DFT results

Compound	Symmetry	System	observed	Functional	Remark	Atomic volume [Å³/atom]
TiTaW2	F-43m	-	-	TPSS	-	16.2
VNi5	F-43m	-	-	PBEsol	-	11.0
S	P3221	-	S (Fddd): volume 25.76 Å³/atom (298 K, diffraction)	rVV10	doubtful: it relaxed to a cell whose proportions differ from the given one's by over 8%	24.1
CdZn3GeO6	R3m	-	-	r²SCAN	-	11.8
ordered Cd0.25Hg0.75S	P-43m	-	-	PET-MAD-S 1.6 (machine-learned potential)	-	26.0
AlTe (aluminum monotelluride)	Fm-3m	uniaxial strain ε = +0.75% along [001]	-	r²SCAN	-	25.0
GaAl3Sb3As	Pmm2	-	-	PET-MAD-S 1.6 (machine-learned potential)	-	27.7
AlB2P2As	I-4m2	+2% (001) biaxial strain	-	PBEsol	-	15.4
LaCuAuGe2	F222	-	-	PBEsol	-	19.0
MoF3 (molybdenum trifluoride)	R-3c	-	volume 14.10 Å³/atom (diffraction)	r²SCAN	not the ground state	13.8
Pd2Ni4ZnCd5	I4/mmm	at 1.5 GPa	-	r²SCAN	-	14.7
hexagonal WSi2	P6222	-	WSi2 (I4/mmm): volume 13.48 Å³/atom (diffraction)	r²SCAN	-	13.4
LaHgO6I	P312	-	-	MS1	-	15.2
InAl3N3As	Pm	at 4 GPa	-	HSE06	-	13.6
Zr2FeGe	P21/m	-	-	PBEsol	-	17.3
Mg2SnS3O	Cm	-	-	PBEsol	-	21.3
Mg4Sc4CoNi	Cmmm	-	-	PBEsol	-	19.6
Nb3Ta2Mo	Amm2	-	-	r²SCAN	-	17.6
TiSiC2	R3m	uniaxial strain ε = -0.5% along [0001]	-	SOGGA	-	11.5
HfCuAl	Immm	-	-	r²SCAN	-	16.3
Ag2InAlTe2Se2	P1	-	-	HSE06	-	29.4
Y3Zn2CdIn6	C2/m	-	-	HSEsol+SOC	-	22.2
LaOsSi3	I4mm	-3% biaxial strain in the (001) plane	-	PET-OMat-S (machine-learned potential)	-	17.8
GeO2 (germanium dioxide)	C2/c	-	GeO2 (P42/mnm): volume 9.26 Å³/atom (diffraction)	MACE-MPA-0 (machine-learned potential)	-	13.7
ZrNi2P2	I4/mmm	+0.5% biaxial strain in the (100) plane	-	CHGNet 0.3.0 (machine-learned potential)	-	13.2
Al3GaPAsSb2	Amm2	-	-	SevenNet-0 (machine-learned potential)	-	25.8
Sn2GeSTe2	P3m1	at 8 GPa	-	r²SCAN	-	24.6
Mg6NbV2Pb3	C2/m	-	-	HSE06	-	20.7
LaPtSiN	P4/nmm	-	-	r2SCAN-L	-	16.9
WMoTe3Se	Cm	-	-	r2SCAN+rVV10	-	24.4
Sc2GaAlN4	P4/mmm	+1.2% (001) biaxial strain	-	PET-OMat-S+D3(BJ) (machine-learned potential)	-	10.4
LaNi3Ag2	Cmmm	-	-	PBEsol	-	16.3